First-principles data

* TiGeO4 [I-4m2]: PBEsol (remark: doubtful: two programs disagree under PBEsol) average lattice thermal conductivity at 300 K 19.86 W m⁻¹ K⁻¹, lattice contribution to the thermal conductivity normal to the c axis at 300 K 22.39 W m⁻¹ K⁻¹, lattice thermal conductivity parallel to c (300 K) 14.81 W m⁻¹ K⁻¹, directionally averaged lattice thermal conductivity at 300 K without isotope scattering 20.19 W m⁻¹ K⁻¹
* cubic cadmium monosulfide [F-43m]: PET-OMat-S (machine-learned potential) average lattice thermal conductivity at 300 K 17.87 W m⁻¹ K⁻¹, directionally averaged lattice thermal conductivity at 300 K without isotope scattering 18.79 W m⁻¹ K⁻¹; vs lab value: CdS (P63mc): thermal conductivity 0.2 W/(cm K) (300 K)
* GaAlSb2 [P-4m2]: PET-OMat-S (machine-learned potential) average lattice thermal conductivity at 300 K 32.17 W m⁻¹ K⁻¹, lattice contribution to the thermal conductivity normal to the c axis at 300 K 32.82 W m⁻¹ K⁻¹, lattice thermal conductivity parallel to c (300 K) 30.88 W m⁻¹ K⁻¹, directionally averaged lattice thermal conductivity at 300 K without isotope scattering 32.73 W m⁻¹ K⁻¹
* ZnMgSe2 [I-42d]: r2SCAN average lattice thermal conductivity at 300 K 12.89 W m⁻¹ K⁻¹, lattice contribution to the thermal conductivity normal to the c axis at 300 K 12.61 W m⁻¹ K⁻¹, lattice thermal conductivity parallel to c (300 K) 13.46 W m⁻¹ K⁻¹, directionally averaged lattice thermal conductivity at 300 K without isotope scattering 13.52 W m⁻¹ K⁻¹
* ZnSc2O4 [R3m], external pressure of 8 GPa: r2SCAN (remark: doubtful: two programs disagree under PBEsol) average lattice thermal conductivity at 300 K 8.400 W m⁻¹ K⁻¹, lattice thermal conductivity parallel to c (300 K) 6.241 W m⁻¹ K⁻¹, directionally averaged lattice thermal conductivity at 300 K without isotope scattering 8.496 W m⁻¹ K⁻¹
* wurtzite beryllium monoxide [P63mc], uniaxial strain ε = -0.75% along [0001]: PET-OMAD-S (machine-learned potential) average lattice thermal conductivity at 300 K 337.6 W m⁻¹ K⁻¹, lattice contribution to the thermal conductivity normal to the c axis at 300 K 336.2 W m⁻¹ K⁻¹, lattice thermal conductivity parallel to c (300 K) 340.2 W m⁻¹ K⁻¹, directionally averaged lattice thermal conductivity at 300 K without isotope scattering 344.2 W m⁻¹ K⁻¹; vs lab value: unstrained BeO (P63mc): thermal conductivity 250 W/(m K) (substrate); unstrained BeO (bromellite, P63mc): thermal conductivity 370 W/(m K) (in the basal plane); unstrained BeO (wurtzite, P63mc): thermal conductivity 250 W/(m K) (ceramic)
* Cd2MgSe3 [Cmc21]: r2SCAN average lattice thermal conductivity at 300 K 4.478 W m⁻¹ K⁻¹, directionally averaged lattice thermal conductivity at 300 K without isotope scattering 4.566 W m⁻¹ K⁻¹
* HgBeS2 [P-4m2]: r2SCAN average lattice thermal conductivity at 300 K 4.026 W m⁻¹ K⁻¹, lattice contribution to the thermal conductivity normal to the c axis at 300 K 5.210 W m⁻¹ K⁻¹, directionally averaged lattice thermal conductivity at 300 K without isotope scattering 4.049 W m⁻¹ K⁻¹
* Pb2GeSi7 [R3m]: r2SCAN (remark: doubtful: two programs disagree under PBEsol; metallic, and in good metals electrons carry most of the heat; the lattice part leaves out scattering by electrons, so may be too high) average lattice thermal conductivity at 300 K 27.40 W m⁻¹ K⁻¹, lattice contribution to the thermal conductivity normal to the c axis at 300 K 35.43 W m⁻¹ K⁻¹, directionally averaged lattice thermal conductivity at 300 K without isotope scattering 29.70 W m⁻¹ K⁻¹
* Li5AlO4 [P2/m]: r2SCAN average lattice thermal conductivity at 300 K 5.442 W m⁻¹ K⁻¹, directionally averaged lattice thermal conductivity at 300 K without isotope scattering 5.484 W m⁻¹ K⁻¹
* t-hafnium(IV) oxide, external pressure of 5 GPa: PET-OMat-S+D3(BJ) (machine-learned potential) average lattice thermal conductivity at 300 K 6.012 W m⁻¹ K⁻¹, lattice contribution to the thermal conductivity normal to the c axis at 300 K 6.338 W m⁻¹ K⁻¹, lattice thermal conductivity parallel to c (300 K) 5.360 W m⁻¹ K⁻¹, directionally averaged lattice thermal conductivity at 300 K without isotope scattering 6.020 W m⁻¹ K⁻¹; vs lab value: HfO2 (phase not stated) at ambient pressure: thermal conductivity 1.73 W/(m K) (ceramic), thermal conductivity 1.7 W/(m K) (298 K, typical insulator ceramic, specific gravity 9.0)
* Cd3ZnS4 [P-43m]: r2SCAN average lattice thermal conductivity at 300 K 11.03 W m⁻¹ K⁻¹, directionally averaged lattice thermal conductivity at 300 K without isotope scattering 11.68 W m⁻¹ K⁻¹
* zinc telluride, biaxially strained by -0.5% in the (001) plane: PET-MAD-S 1.6 (machine-learned potential) average lattice thermal conductivity at 300 K 30.06 W m⁻¹ K⁻¹, lattice contribution to the thermal conductivity normal to the c axis at 300 K 30.02 W m⁻¹ K⁻¹, lattice thermal conductivity parallel to c (300 K) 30.15 W m⁻¹ K⁻¹, directionally averaged lattice thermal conductivity at 300 K without isotope scattering 31.65 W m⁻¹ K⁻¹; vs lab value: unstrained ZnTe (F-43m): thermal conductivity 13.21 W/(m K) (295 K, photopyroelectric diffusivity and effusivity), thermal conductivity 18 W/(m K) (300 K); unstrained ZnTe (cubic, F-43m): thermal conductivity 0.18 W/(cm K) (300 K)
* quartz (silicon(IV) oxide) [P3221], biaxially strained by -2% in the (0001) plane: PET-OMAD-S (machine-learned potential) average lattice thermal conductivity at 300 K 7.086 W m⁻¹ K⁻¹, lattice contribution to the thermal conductivity normal to the c axis at 300 K 5.072 W m⁻¹ K⁻¹, lattice thermal conductivity parallel to c (300 K) 11.11 W m⁻¹ K⁻¹, directionally averaged lattice thermal conductivity at 300 K without isotope scattering 7.102 W m⁻¹ K⁻¹; vs lab value: unstrained SiO2 (quartz, P3121): thermal conductivity 7.6 W/(m K) (293 K); unstrained SiO2 (α-quartz, P3121): thermal conductivity 6.5 W/(m K) (single crystal, in the basal plane), thermal conductivity 12 W/(m K) (along c, 273 K)
* Al2InScN4 [R-3m], external pressure of 7.5 GPa: r2SCAN (remark: doubtful: the k-mesh, or the interpolation on it, may be too coarse) average lattice thermal conductivity at 300 K 15.79 W m⁻¹ K⁻¹, lattice thermal conductivity parallel to c (300 K) 10.06 W m⁻¹ K⁻¹, directionally averaged lattice thermal conductivity at 300 K without isotope scattering 15.81 W m⁻¹ K⁻¹
* dipotassium monosulfide [Fm-3m]: PET-OMAD-S (machine-learned potential) average lattice thermal conductivity at 300 K 3.550 W m⁻¹ K⁻¹, directionally averaged lattice thermal conductivity at 300 K without isotope scattering 3.574 W m⁻¹ K⁻¹
* Si7C [I-42m]: PET-OMat-S (machine-learned potential) average lattice thermal conductivity at 300 K 83.24 W m⁻¹ K⁻¹, lattice contribution to the thermal conductivity normal to the c axis at 300 K 88.53 W m⁻¹ K⁻¹, lattice thermal conductivity parallel to c (300 K) 72.66 W m⁻¹ K⁻¹, directionally averaged lattice thermal conductivity at 300 K without isotope scattering 87.27 W m⁻¹ K⁻¹
* calcium carbodiimide [R-3m]: r2SCAN average lattice thermal conductivity at 300 K 18.27 W m⁻¹ K⁻¹, lattice contribution to the thermal conductivity normal to the c axis at 300 K 18.21 W m⁻¹ K⁻¹, lattice thermal conductivity parallel to c (300 K) 18.40 W m⁻¹ K⁻¹, directionally averaged lattice thermal conductivity at 300 K without isotope scattering 18.56 W m⁻¹ K⁻¹
* CdZn4SSe4 [Imm2]: PET-OMAD-S (machine-learned potential) average lattice thermal conductivity at 300 K 6.826 W m⁻¹ K⁻¹, directionally averaged lattice thermal conductivity at 300 K without isotope scattering 7.004 W m⁻¹ K⁻¹
* Al3GaN4 [P-43m], external pressure of 10 GPa: PET-OMat-S (machine-learned potential) average lattice thermal conductivity at 300 K 139.1 W m⁻¹ K⁻¹, directionally averaged lattice thermal conductivity at 300 K without isotope scattering 148.5 W m⁻¹ K⁻¹
* AlZnSbS [R3m]: r2SCAN average lattice thermal conductivity at 300 K 4.798 W m⁻¹ K⁻¹, lattice contribution to the thermal conductivity normal to the c axis at 300 K 4.376 W m⁻¹ K⁻¹, lattice thermal conductivity parallel to c (300 K) 5.643 W m⁻¹ K⁻¹, directionally averaged lattice thermal conductivity at 300 K without isotope scattering 4.848 W m⁻¹ K⁻¹
* alpha-elemental tin [Fd-3m]: r2SCAN average lattice thermal conductivity at 300 K 22.60 W m⁻¹ K⁻¹, directionally averaged lattice thermal conductivity at 300 K without isotope scattering 23.91 W m⁻¹ K⁻¹; vs lab value: Sn (I41/amd): thermal conductivity 65.7 W/(m K) (291 K)
* ZnMg5O6 [P4/mmm], external pressure of 6 GPa: PET-MAD-S 1.6 (machine-learned potential) average lattice thermal conductivity at 300 K 27.70 W m⁻¹ K⁻¹, lattice contribution to the thermal conductivity normal to the c axis at 300 K 31.24 W m⁻¹ K⁻¹, lattice thermal conductivity parallel to c (300 K) 20.62 W m⁻¹ K⁻¹, directionally averaged lattice thermal conductivity at 300 K without isotope scattering 29.95 W m⁻¹ K⁻¹
* B2AsP [Pmc21]: PBEsol average lattice thermal conductivity at 300 K 285.7 W m⁻¹ K⁻¹, directionally averaged lattice thermal conductivity at 300 K without isotope scattering 301.8 W m⁻¹ K⁻¹